Computed values

rhombohedral NaMnCl₃ in R3̄ (+3% biaxial strain in the (11-20) plane) was studied in revM11, where its net spin moment equals 1.00 μ_B/atom.
Within PBEsol+U, cubic Fr₂MoCuI₆ in Fm3̄m (remark: not the ground state) is found to have a net spin moment of 0.30 μ_B/atom.
tetragonal Pb₂VO₄ in I4/mmm (on the lattice of Ba2VO4) was studied in DFT (PBEsol), where its net spin moment equals 0.13 μ_B/atom.
Within HSE06+D3(BJ), hexagonal VO₂ in P6₃mc is found to have a net spin moment of 0.33 μ_B/atom.
Within PBEsol+U, trigonal Cu₂CrO₂ in P3̄m1 (remark: not the ground state) is found to have a net spin moment of 0.55 μ_B/atom.
orthorhombic YMoO₃ in Pnma (+1.2% uniaxial strain along [001]) was studied in HSE06 hybrid DFT (remark: not the ground state), where its net spin moment equals 0.60 μ_B/atom.
MnZnSe2 in P-4m2 was studied in rVV10 (remark: not the ground state), where its net spin moment equals 1.25 μ_B/atom.
Within PBEsol+SOC, tetragonal MnCuZn₆ in P4/mmm (+2% biaxial strain in the (001) plane) is found to have a net spin moment of 0.39 μ_B/atom.
FeRhCoSi in F-43m was studied in PBEsol+SOC, where its net spin moment equals 1.20 μ_B/atom.
rhombohedral NiPt in R3̄m (+0.75% biaxial strain in the (10-10) plane) was studied in rev-vdW-DF2, where its net spin moment equals 0.48 μ_B/atom. As measured, unstrained NiPt (disordered, Fm-3m) has a saturation moment per atom of 0.25 μB (disordered, vibrating sample magnetometer).
cubic BaFeO₃ in Pm3̄m (at 1.5 GPa) was studied in HSE06 hybrid DFT, where its net spin moment equals 0.80 μ_B/atom. In the lab, BaFeO3 (cubic perovskite, Pm-3m) at ambient pressure shows a saturation moment per atom of 0.7 μB (powder, in a saturating field, magnetisation).
Within DFT (PBEsol), tetragonal Lu₅Co₄Cu in P4/mmm is found to have a net spin moment of 0.04 μ_B/atom.
trigonal WVS₃Se in P3m1 was studied in PBEsol+SOC, where its net spin moment equals 0.12 μ_B/atom.
Within rVV10, CrCo2Ni2 in C2/m (remark: doubtful) is found to have a net spin moment of 0.45 μ_B/atom.
Within AM05, rhombohedral LaAuMn₂ in R3m (remark: not the ground state) is found to have a net spin moment of 1.85 μ_B/atom.
monoclinic NiC₂N₂SeS in Cm was studied in r²SCAN+SOC, where its net spin moment equals 0.29 μ_B/atom.
Within optB86b-vdW+U, MnNiPdO6 in P312 is found to have a net spin moment of 0.33 μ_B/atom.
hexagonal GdCo₃Pt₂ in P6/mmm was studied in r2SCAN meta-GGA, where its net spin moment equals 2.16 μ_B/atom.
rhombohedral Zr₂VFe₃ in R3̄m was studied in DFT-LDA (remark: doubtful: it relaxed to a cell whose proportions differ from the given one's by over 8%), where its net spin moment equals 0.18 μ_B/atom.
Within HSE06 hybrid DFT, Ca2VO4 in Fd-3m is found to have a net spin moment of 0.14 μ_B/atom.
trigonal BaMn₂Bi₂ in P3̄m1 was studied in HSE06 hybrid DFT (remark: not the ground state), where its net spin moment equals 2.00 μ_B/atom.
Within r²SCAN+D3(BJ), CuCl3 in C2/m (-3.6% uniaxial strain along [001], other dimensions held) is found to have a net spin moment of 0.00 μ_B/atom.
tetragonal FePt₂Cu in P4/mmm was studied in PBEsol+SOC, where its net spin moment equals 0.87 μ_B/atom.
hexagonal Mn3Ge in P63/mmc (+2.4% biaxial strain in the (11-20) plane, other dimensions held) was studied in DFT (PBEsol), where its net spin moment equals 1.19 μ_B/atom. Experiment gives unstrained Mn3Ge (D0_22, I4/mmm) a saturation moment per atom of 0.23 μB (298 K, composition Mn3.4Ge).
trigonal MoVS₂Se₂ in P3m1 (at 1 GPa) was studied in rVV10, where its net spin moment equals 0.14 μ_B/atom.
trigonal HfVPtS₆ in P3m1 (on the lattice of HfNbPtS6) was studied in DFT (PBEsol), where its net spin moment equals 0.12 μ_B/atom.
Within DFT-LDA, orthorhombic Co₄Ni in Immm (+2.4% biaxial strain in the (100) plane, other dimensions held) is found to have a net spin moment of 1.42 μ_B/atom.
Within HSE06 hybrid DFT, YScCu in I4mm (on the lattice of YScAg) is found to have a net spin moment of 0.07 μ_B/atom.
Within PBEsol+SOC, tetragonal GdSnO in P4/nmm is found to have a net spin moment of 2.31 μ_B/atom.
Within GAM, D022 VPd3 in I4/mmm (+1.5% shear strain between [100] and [001]) is found to have a net spin moment of 0.47 μ_B/atom.
Within DFT (PBEsol), hexagonal Ni₆AgSb in P6̄m2 (on the lattice of Ni6InSb) is found to have a net spin moment of 0.12 μ_B/atom.
tetragonal WRu₂Ni in P4/mmm (on the lattice of NbRu2Ni) was studied in r2SCAN meta-GGA, where its net spin moment equals 0.00 μ_B/atom.